Within HSE06 hybrid DFT, a sheet of trigonal PtS2 (space group P-3m1) (1 layer) is found to have a computed band gap of 2.75 eV. Experimentally, PtS2 (P-3m1) has an optical gap of 1.6 eV (nanostructure, 1 layer). Within r2SCAN+D3(BJ)-ATM, Li4Cl3F (space group Pm-3m) is found to have a mean electronic relative permittivity of 2.658, a long-wavelength refractive index (mean over directions) of 1.630 and a birefringence (extraordinary less ordinary index) of 0.000. In3AlP3Sb (space group Amm2) was studied in HSE06 hybrid DFT, where its computed band gap equals 1.04 eV. Within DFT-LDA, the (0001) surface plane of trigonal CoNi2 (space group P-3m1) (18.0 Å film) is found to have a work function of 5.00 eV. Within GGA-PBE, a substitutional Bi impurity at the Te site (site 2 of 3) in a sheet of ordered Sb2Se1.5Te1.5 (8.33% Bi) (remark: doubtful: the moment doesn't fit the electron count, so bands are partly filled on this k-mesh) is found to have a net spin moment of the cell of 0.786 μB and a largest spin moment on one atom of 0.064 μB. The (11-20) surface of AgBiS2 (space group R-3m) (8.3 Å film) was studied in HSE06 hybrid DFT, where its electron affinity equals 3.17 eV. The (11-20) surface plane of hexagonal ordered Ta0.25Nb0.75N (space group P-6m2) (7.4 Å film) was studied in r2SCAN meta-GGA (remark: doubtful: it includes the strain energy of another functional's geometry), where its surface energy equals 2.75 J/m². monoclinic ordered Mg0.8Zn0.2O (space group C2/m) was studied in r2SCAN meta-GGA, where its mean electron effective mass equals 0.35 electron masses.